1. orthorhombic TlGaO2 (Ima2, #46): r2SCAN+rVV10 ρ_calc 8.21 g/cm³, energy relative to competing phases -9 meV per atom, E_coh 4.34 eV atom⁻¹
2. rhombohedral Be16BC7 (R-3m, #166): r²SCAN E_form -0.23 eV atom⁻¹
3. orthorhombic Co2Ni (Pnma, #62): r²SCAN E_form 0.00 eV atom⁻¹
4. rhombohedral SiClF3 (R3m, #160), (01-12) face: r2SCAN+rVV10 surface formation energy 0.10 J/m2
5. tetragonal Sc6O5N (P4/mmm, #123): r²SCAN total magnetic moment per atom 0.00 μ_B/atom
6. orthorhombic Sc2TiN3 (Immm, #71): Meep, on r2SCAN image contrast of the mask's dense lines 99.1 %, mask-induced best-focus difference between two pitches 6.3 nm
7. pyroxmangite (MnSiO3): r2SCAN+U average volume per atom 11.6 Å3/atom [lab value: volume 11.60 Å³/atom (diffraction)]
8. Sc3Al5O12 (Ia-3d): r²SCAN total magnetic moment per atom 0.00 μ_B/atom
9. K2NaTe2I (P63/mmc): r2SCAN+rVV10 total magnetic moment per atom 0.00 μ_B/atom
10. tetragonal NaAuGa2Te4 (I-4, #82), (110) face: r2SCAN+rVV10 surface formation energy 0.28 J/m2
11. orthorhombic MgSeO4 (Cmcm, #63): HSEsol theoretical direct band gap 5.62 eV, ρ_calc 3.89 g/cm³, energy relative to competing phases -75 meV per atom
12. VCoB3 (Cmcm): r²SCAN average volume per atom 8.1 Å3/atom [lab value: volume 7.95 Å³/atom (diffraction)]
13. calcio-olivine (Ca2SiO4), temperature: 600: r²SCAN lattice thermal conductivity κL in the c direction at 600 K from the phonon BTE with the r2SCAN functional 4.12 W/(m·K)
14. monoclinic Mg2Sn2AsP3 (C2, #5): r2SCAN+rVV10 a-axis lattice thermal conductivity at 300 K (r2SCAN, phonon BTE) 15.72 W/(m·K), BTE-calculated b-direction phonon thermal conductivity κph at 300 K in r2SCAN 12.76 W/(m·K), lattice thermal conductivity κL in the c direction at 300 K from the phonon BTE with the r2SCAN functional 13.90 W/(m·K), r2SCAN BTE mean free path Λ50 at 50% thermal conductivity accumulation at 300 K 214.9 nm, isotopically pure average lattice thermal conductivity at 300 K (r2SCAN, BTE) 14.78 W/(m·K), τ_4ph⁻¹/τ_tot⁻¹ for heat-carrying modes (r2SCAN-BTE, T = 300 K) 8.0 %
15. U2Fe2C3 (C2/m): r²SCAN E_form -0.11 eV atom⁻¹
16. Be3SiP2S2 (P-4m2): r2SCANh E_form -0.83 eV atom⁻¹
17. La2Be2SiO7 (P-421m): r2SCAN, Reuss's bound at 300 K r2SCAN Reuss-averaged bulk modulus at 300 K 151.9 GPa
18. trigonal PbBiTe4 (P-3m1, #164), temperature: 600, bands: hse06, carriers: holes, doping: 19: AMSET without the carriers' screening of phonons (r2SCAN's bands fitted to HSE06's, with spin-orbit coupling) AMSET-predicted Seebeck coefficient α at nh = 10¹⁹ cm⁻³ and T = 600 K 165 uV/K, p-type PF_max (AMSET, 600 K) 14.1 μW/(cm K²), AMSET best-axis power factor S²σ at optimal hole doping at 600 K 16.4 μW/(cm K²), ratio of the maximum p-type power factor along the best axis to the worst-axis power factor at the same carrier concentration (AMSET, 600 K) 1.7, p-type zT_max at 600 K for an assumed κ_lat 0.64
19. orthorhombic CuSiB6 (Cmce, #64): HSE06 theoretical band gap Eg 1.53 eV
20. Y2N (R-3m): r²SCAN ρ(300 K) for 8 nm × 8 nm wire (r2SCAN, SOC-corrected where applicable) 47.2 μΩ-cm, τ_Drude (300 K, r2SCAN, SOC-corrected where applicable) 9.1 fs, ρph(77 K) from Ziman's formula (r2SCAN, with any SOC correction) 5.23 μΩ-cm, plasma energy ħω_p calculated with r2SCAN, including any SOC shift 3.43 eV, temperature coefficient of the phonon-limited resistivity at 300 K (r2SCAN, with any spin-orbit correction) 0.393 % per K, maximum-to-minimum directional resistivity ratio 3.51
21. orthorhombic ScHfB4 (Immm, #71): PBEsol total magnetic moment per atom 0.00 μ_B/atom
22. rhombohedral Sr3LaTiNb3O12 (R-3m, #166): r2SCAN, for the best-conducting or the mean polarisation lowest plasmon energy (best-conducting or mean polarization) 2.23 eV
23. NbRu4Ga3 (Im-3m): r²SCAN shear modulus G 102 GPa, modulus of elasticity 267 GPa
24. LiOCN (R3m): r²SCAN theoretical band gap Eg 5.35 eV
25. hexagonal NaHg3 (P6/mmm, #191), non-spin-polarized: r²SCAN E_form -0.21 eV atom⁻¹
26. cubic Ti2TcRu (Fm-3m, #225), spin-orbit: if heavy: r2SCAN with the coupling to phonons electronic heat capacity coefficient calculated with r2SCAN, after any correction for spin-orbit interaction 7.41 mJ/(mol K²)
27. cubic ordered Ta0.75Nb0.25Tc (Im-3m, #229), spin-orbit: if heavy: the Boltzmann equation for a metal (on r2SCAN's electron-phonon coupling, with PBEsol's spin-orbit correction) ρph(300 K) 4.18 μΩ-cm, phonon-limited resistivity at 300 K along the most conductive direction (r2SCAN, with any spin-orbit correction) 4.18 μΩ-cm, ratio of worst-direction to best-direction resistivity in r2SCAN, after any SOC correction 1.00, r2SCAN electron mean free path at 300 K, including any spin-orbit correction 43.5 nm, τ_Drude (300 K, r2SCAN, SOC-corrected where applicable) 41.4 fs, ρ(300 K) for 8 nm × 8 nm wire (r2SCAN, SOC-corrected where applicable) 23.3 μΩ-cm
28. tetragonal MnF4 (I41md, #109), temperature: 300: Boltzmann equation in r2SCAN+U mean phonon Γ/ω (r2SCAN+U, 300 K) 1.7 %, proportion of κ_lat due to intermode phonon tunnelling at 300 K (Boltzmann transport, r²SCAN+U) 3.34 %
29. tetragonal NaCaN4 (I41/amd, #141): r²SCAN degree of current spin polarization (negative when minority-spin dominated) 0.00 %, min. plasma freq. over all directions 2.07 eV, plasma frequency maximized over polarization directions 2.40 eV, resistivity scaling figure of merit ρ0 × λ 29.7 10⁻¹⁶ Ω m², ρλ along the best axis 25.1 10⁻¹⁶ Ω m², ρλ along the worst axis 32.7 10⁻¹⁶ Ω m²
30. monoclinic AgBi2InS5 (C2/m, #12): r²SCAN ρ_calc 6.22 g/cm³, energy relative to competing phases 21 meV per atom, E_coh 3.21 eV atom⁻¹
31. rhombohedral SiSF8 (R3m, #160): r2SCAN+rVV10 total magnetic moment per atom 0.00 μ_B/atom
32. Sc4AsTe3 (Cmmm): the Boltzmann equation for a metal (on r2SCAN's electron-phonon coupling, with PBEsol's spin-orbit correction) r2SCAN electron mean free path at 300 K, including any spin-orbit correction 5.4 nm, phonon contribution to the electrical resistivity at 300 K at the r2SCAN level, with any spin-orbit coupling (SOC) correction included 46.13 μΩ-cm, ρ(300 K) for 8 nm × 8 nm wire (r2SCAN, SOC-corrected where applicable) 58.8 μΩ-cm, τ_Drude (300 K, r2SCAN, SOC-corrected where applicable) 12.2 fs, maximum-to-minimum directional resistivity ratio 1.66, lowest principal resistivity ρ_min at 300 K (phonon scattering only) 38.18 μΩ-cm